DFT results

Q: What does DFT-PBEsol give for NbCu₂ in I4/mmm?
A: The V/N is 13 Å^3/atom.

Task: estimate the SG4 result for SrTaN₂ in R3̄m.
Answer: ρλ perpendicular to the c-axis 10.39 10⁻¹⁶ Ω m² and out-of-plane (c-axis) ρλ product 16.39 10⁻¹⁶ Ω m²

Q: What does DFT-r2SCAN give for In₂O (indium(I) oxide) in P6₃mc (keeping the Sc₂O lattice)?
A: The lowest optical-branch frequency at the BZ center (negative for an imaginary mode) is 46.56 cm-1.

Q: What does MACE-MPA-0 (machine-learned potential) give for Na₂Sn₂O₅ in C2/m?
A: The bulk modulus B is 55 GPa.

Task: estimate the DFT-r2SCAN result for RuTi₂ in I4/mmm.
Answer: E_f -0.6 eV/atom

Task: estimate the mBEEF result for rutile-type iridium dioxide ([110] axis strained by +2%, remaining dimensions unchanged).
Answer: electronic density of states near the Fermi level (within about 0.2 eV) 0.497 states/eV per atom, elastic strain energy 6.160 meV atom⁻¹ and uniaxial tensile stress (negative in compression) 9.700 GPa

Task: estimate the BLYP result for Ir₂Ag₅ in C2/m.
Answer: E_f 0.3 eV/atom

Q: What does DFT-HSE06 give for ordered Sr₀.₅Ca₀.₅O in P4/mmm?
A: The theoretical energy gap is 4.9 eV.

Task: estimate the DFT-HSE06 result for ZnCdGa₄O₈ in F4̄3m (remark: doubtful: it includes the strain energy of another functional's geometry).
Answer: enthalpy of mixing ΔH_mix from the Fd3̄m end members ZnGa₂O₄ and CdGa₂O₄ 13.93 meV atom⁻¹

Q: What does MS1 give for VF₂Cl₂ in P2/c (at p = 3 GPa)?
A: The net magnetic moment μ is 0.2 Bohr magnetons per atom.

Q: What does HSE06+D3(BJ) give for Sc₃SbSe₂Te₄ in R3m?
A: The E_f is -1.2 eV/atom.

Q: What does revTPSS give for L10 CoPt (uniaxially strained by -1% along [001])?
A: The electronic density of states near the Fermi level (within about 0.2 eV) is 0.943 states/eV per atom, the average vF is 4.189 10⁵ m/s, the electron spin polarization in an energy window around EF is -58.99 %, the highest spin magnetic moment among all atomic sites is 1.910 μB, the elastic strain energy is 0.921 meV atom⁻¹ and the uniaxial tensile stress (negative in compression) is -2.304 GPa.
Experiment gives CoPt (P4/mmm) an ordered moment of 1.7 μB (for Co, on a powder).

Q: What does r2SCAN+D3(BJ)-ATM give for ScInGaAl₃P₆ in P3?
A: The E_f is -0.7 eV/atom.

Task: estimate the vdW-DF-C09 result for YPd₂Ge₂ in I4/mmm (uniaxially strained by +1% along [100]).
Answer: V/N 18 Å^3/atom

Task: estimate the DFT-PBEsol result for TiW₂MoSi₈ in Cmmm.
Answer: resistivity ρ at 300 K 19 μΩ cm

Q: What does r2SCAN+rVV10 give for Al6As5Sb in P-4m2?
A: The V/N is 24 Å^3/atom.

Q: What does optB88-vdW give for Rb2NaCaF6 in Fm-3m (at 9 GPa) (remark: doubtful: a missing or small moment may come from starting with too little spin, or none)?
A: The electronic density of states near the Fermi level (within about 0.2 eV) is 1.806 states/eV per atom.

Q: What does SevenNet-0 (machine-learned potential) give for AlAsO₄ (aluminium arsenate) in P3₁21?
A: The V/N is 14 Å^3/atom.
Experiment gives it a volume of 13.61 Å³/atom (173 K, diffraction).

Q: What does DFT-PBEsol give for Be₃HgTe₄ in P4̄3m (-1.5% (110) biaxial strain) (remark: without LO-TO splitting)?
A: The highest optical phonon frequency at Γ is 492 cm-1.

Task: estimate the DFT-PBEsol result for Cr₃N₂ in R3̄m.
Answer: bulk modulus B 338 GPa

Task: estimate the PET-OMat-S+D3(BJ) (machine-learned potential) result for Na₂MgH₄ in I4/mmm (remark: without LO-TO splitting).
Answer: highest optical phonon frequency at Γ 1576 cm-1

Task: estimate the DFT-r2SCAN result for Tl₂HgSiSe₄ in I4̄2m (under +3.6% shear between [110] and [001]).
Answer: theoretical minimum direct energy gap 1.230 eV

Task: estimate the DFT (LDA) result for TaVB₄ in P6/mmm.
Answer: electronic density of states near the Fermi level (within about 0.2 eV) 0.378 states/eV per atom

Task: estimate the LC-ωPBE result for Zn₆S₄SeTe in P3m1.
Answer: theoretical energy gap 5.9 eV